Crystal & Symmetry & Case & observed & Functional & Remark & Result \\
\hline
LiBaSrO$_6$At & #216 & - & - & PBEsol & - & Hill-averaged Poisson ratio 0.258; speed of sound (longitudinal, polycrystalline) 4.785 km/s; v$_t$ (polycrystal) 2.733 km/s; Debye temperature (elastic) 378.8 K \\
chalcopyrite silver aluminum sulfide & - & - & - & PET-OMAD-S (machine-learned potential) & - & bulk modulus 71 GPa \\
EuFCl & P4/nmm & -1% uniaxial strain along [001] & - & r2SCANh & - & net magnetization 2.33 μ_B/atom \\
ordered Ga$_{0.6}$Al$_{0.4}$P$_{0.8}$As$_{0.2}$ & #160 & +1.5% biaxial strain in the (0001) plane & - & r²SCAN & - & hole effective mass (harmonic mean over directions) 0.260 m_0 \\
Ba$_2$IrZnSe$_6$ & #225 & - & - & SOGGA11 & - & heat of formation -0.63 eV atom⁻¹ \\
ordered BiOCl$_{0.5}$Br$_{0.5}$ & - & two-dimensional crystal, -2% biaxial strain in its plane & - & SevenNet-l3i5+D3(BJ) (machine-learned potential) & - & lowest optical phonon frequency at Γ (imaginary shown as negative) 71.34 cm^-1 \\
C22H14 & P-1 & at 1 GPa & C22H14 (P-1) at ambient pressure: volume = 9.94 Å³/atom (200 K, diffraction) & rVV10 & doubtful: the cell isn't fully relaxed & volume per atom 8.6 A^3/atom \\
ZrGe$_2$O$_6$ & #162 & - & - & rigid-ion Morse (force field) & - & elastic constant C$_{44}$ 175.7 GPa; Hill-averaged Poisson ratio 0.262; speed of sound (longitudinal, polycrystalline) 8.914 km/s; v$_t$ (polycrystal) 5.062 km/s; Debye temperature (elastic) 766.5 K \\